| Formula | Space group | Method | Lattice parameter a [Å] | Mass per unit volume [g/cc] | Mean NN distance [Å] | lab value |
|---|---|---|---|---|---|---|
| double perovskite Cs2AgInBr6 | Fm-3m, No. 225 | PBEsol | 10.92 | 4.943 | 2.934 | a = 11 Å (cubic double perovskite, powder, XRD) |